Simulation summary

[DFT-r2SCAN] PrAuIn in P-62m (remark: metallic, and in good metals electrons carry most of the heat): electronic contribution to the thermal conductivity at 300 K (Wiedemann–Franz law) = 15 W/mK, ratio of bulk to shear moduli (K/G) = 2.77, longitudinal sound velocity = 3.48 km s⁻¹, transverse sound velocity = 1.72 km s⁻¹, average sound velocity = 1.93 km s⁻¹, Debye temperature (ΘD) = 197 K, minimum lattice contribution to the thermal conductivity = 0.45 W/mK
[DFT-r2SCAN] K3BiOs2O9 in P-3m1, trigonal: distance between the nearest osmium and oxygen atoms = 1.87 angstrom, distance between the nearest bismuth and oxygen atoms = 2.29 angstrom, distance between the nearest potassium and oxygen atoms = 2.80 angstrom
[r2SCAN+rVV10] Tl2ZrI2Br4 in C2/m, monoclinic: me* at 2° from the (100) plane normal = 1.1 m0, electron effective mass along the b axis = 2.3 m0, effective mass mn* for electrons 2° away from the c axis = 2.5 m0
[DFT-r2SCAN] Cu2NiInS4 in I-42m: plasma energy = 1.14 eV, root mean square (RMS) electron velocity on the Fermi surface = 2.05 ×10⁵ m/s, resistivity–mean free path product (ρλ) = 85.0 ×10⁻¹⁶ Ω m², minimum plasma frequency = 1.05 eV, maximum plasma frequency = 1.18 eV, ρλ along the most favorable axis = 79.2 ×10⁻¹⁶ Ω m²
[DFT-r2SCAN] HfVSi in P4/nmm, tetragonal: average QTAIM charge of Hf = 1.32 e, average QTAIM charge of V = 0.57 e, average QTAIM charge of Si = -1.89 e
[DFT-r2SCAN] CaMg2Rh3O8 in R3m: maximum spin moment within an atomic sphere = 0.17 μ_B
[DFT-r2SCAN] BaPd3Zn9 in C2/m, monoclinic: average QTAIM charge of Ba = 1.20 e, average QTAIM charge of Pd = -0.66 e, average QTAIM charge of Zn = 0.09 e
[r2SCAN+rVV10] ZrGeTeSe3 in Cmc21, orthorhombic: number of 4d electrons per zirconium atom in filled states = 2.9, number of 4s electrons per germanium atom in filled states = 1.6, germanium 4s band centre (filled states only, valence band top at zero) = -8.15 eV, number of 4p electrons per germanium atom in filled states = 2.2, number of 5s electrons per tellurium atom in filled states = 1.8, tellurium 5s band centre (filled states only, valence band top at zero) = -11.34 eV
[r2SCAN+rVV10 shifted to the HSE06 gap] Cs2O2 in Immm: refractive index na at 589 nm = 1.76, refractive index nb at 589 nm = 1.83, refractive index nc at 589 nm = 1.75
[DFT-r2SCAN] HfTaMn2Ir2Al2 in P-4m2: D(EF) with spin-orbit interaction = 0.54 per eV per atom, SOC-corrected cohesive energy = 5.62 eV/atom
[DFT-r2SCAN] CrCoIr2 in Amm2: plasma energy = 4.36 eV, root mean square (RMS) electron velocity on the Fermi surface = 3.50 ×10⁵ m/s, resistivity–mean free path product (ρλ) = 10.0 ×10⁻¹⁶ Ω m², minimum plasma frequency = 4.24 eV, maximum plasma frequency = 4.58 eV, ρλ along the most favorable axis = 8.29 ×10⁻¹⁶ Ω m²
[DFT-r2SCAN] TiPd4Pt in Cmmm, orthorhombic: density of states at the Fermi level = 0.48 per eV per atom
[r2SCAN+rVV10] Tl3SbS3 in R3m, rhombohedral: electron effective mass for density of states calculations = 2.0 m0, effective density of states in the conduction band at 300 K = 6.8e+19 cm^-3, CB1–CB2 separation = 0.29 eV, effective mass of a hole (m*h) = 0.72 m0, DOS effective mass m*_DOS (holes) = 1.3 m0, NV (300 K) = 3.7e+19 cm^-3 [expt.: hole mass 0.88 m_e (heavy holes, 10 K, from exciton line shapes in wavelength-modulated reflection)]
[DFT-r2SCAN] Sc2Pt2Ag in P4/mbm, tetragonal: electric field gradient Vzz at Sc = 3.34 ×10²¹ V/m², asymmetry parameter η of the Sc EFG tensor = 0.07, absolute value of eQV_zz/h at the scandium nucleus = 17.8 MHz, highest NQR transition frequency for Sc = 3.81 MHz, electric field gradient Vzz at Ag = 11.3 ×10²¹ V/m², asymmetry parameter η of the Ag EFG tensor = 0.00
[DFT-r2SCAN] LaPd12Bi3 in P4/mmm, tetragonal: formation enthalpy = -0.36 eV/atom
[r2SCAN+rVV10] TlAuI3 in C2/m, monoclinic: formation enthalpy = -0.33 eV/atom
[DFT-r2SCAN] Ta2Ni7 in C2/m, monoclinic: formation enthalpy = -0.29 eV/atom
[DFT-r2SCAN] Sc2GaSi in Amm2, orthorhombic: plasma energy = 3.61 eV, root mean square (RMS) electron velocity on the Fermi surface = 3.88 ×10⁵ m/s, resistivity–mean free path product (ρλ) = 15.4 ×10⁻¹⁶ Ω m², minimum plasma frequency = 2.09 eV, maximum plasma frequency = 5.00 eV, ρλ along the most favorable axis = 8.07 ×10⁻¹⁶ Ω m²
[r2SCAN+rVV10] C11H10N2O2 in Cc, monoclinic: mean Bader basin volume V_Bader of C = 9.8 Å^3, mean Bader basin volume V_Bader of H = 6.3 Å^3, mean Bader basin volume V_Bader of O = 13.8 Å^3, mean Bader basin volume V_Bader of N = 16.2 Å^3
[r2SCAN+U] Sr2Co(SeO3)2Cl2 in P21/c, monoclinic: number of 3d electrons per cobalt atom in filled states = 7.2, cobalt 3d band centre (filled states only, valence band top at zero) = -2.35 eV, number of 4p electrons per selenium atom in filled states = 2.1, selenium 4p band centre (filled states only, valence band top at zero) = -5.05 eV, number of 3p electrons per chlorine atom in filled states = 5.7, chlorine 3p band centre (filled states only, valence band top at zero) = -1.60 eV
[r2SCAN+rVV10] Ca2In2Bi3 in C2/m, monoclinic: bare intraband plasma frequency ħω_p = 3.02 eV, smallest eigenvalue of the unscreened plasma frequency tensor = 0.82 eV, lowest plasmon energy ħω_pl = 12.48 eV, percentage of solar radiation absorbed by an opaque slab = 52 %, visible light transmission (VLT) through a 10 nm film = 17 %, width of the hyperbolic region = 0.43 eV
[DFT-r2SCAN] Ru2VGa in P4/mmm, tetragonal: interband contribution to ε2 at 0.5 eV = 10, interband contribution to ε2 at 0.75 eV = 6.5, interband contribution to ε2 at 1 eV = 20, interband contribution to ε2 at 1.25 eV = 26, interband contribution to ε2 at 1.5 eV = 25, interband contribution to ε2 at 2 eV = 39
[DFT-r2SCAN] Sr3Pt3Cu in C2/m, monoclinic: Sr 4d PDOS at EF (states/eV/Sr atom) = 0.21, Pt 5d PDOS at EF (states/eV/Pt atom) = 0.15, Cu 3d PDOS at EF (states/eV/Cu atom) = 0.11
[r2SCAN+rVV10] SrLa3P4 in P2/c, monoclinic: distance between the nearest lanthanum and phosphorus atoms = 2.96 angstrom, distance between the nearest strontium and phosphorus atoms = 3.09 angstrom
[DFT-r2SCAN] Sr2Pt3AuGa4 in P-4m2, tetragonal: formation enthalpy = -0.86 eV/atom
[DFT-r2SCAN] ordered Ba0.5Sr2.5Au2 in C2/m, monoclinic: wavelength of the dip in R(λ) = 410 nm, reflectivity at the dip = 15 %
[r2SCAN+rVV10] AgCuPSe4 in I-4: formation enthalpy = -0.11 eV/atom
[DFT-r2SCAN] WMnRuGa in F-43m: reflectance at 450 nm = 60 %, reflectance at 550 nm = 65 %, reflectance at 633 nm = 59 %, reflectance at 650 nm = 59 %
[DFT-r2SCAN] GaHfS in P4/nmm, tetragonal: product of resistivity and electron mean free path along the least favourable axis = 93.0 ×10⁻¹⁶ Ω m²
[r2SCAN+rVV10] ordered Ba2Sb0.5P0.5 in C2/c, monoclinic: average QTAIM charge of Ba = 0.97 e, average QTAIM charge of Sb = -1.97 e, average QTAIM charge of P = -1.88 e
[DFT-r2SCAN] InGa4Al in C2/m: Ga–Ga nearest-neighbor distance = 2.59 angstrom, distance between the nearest gallium and aluminum atoms = 2.70 angstrom, distance between the nearest indium and gallium atoms = 2.96 angstrom
[DFT-r2SCAN] Pd3BiSe in Imma, orthorhombic: perceptual lightness L* = 80, CIELAB red-green coordinate a* = 0.00, b* = 10, C* = 10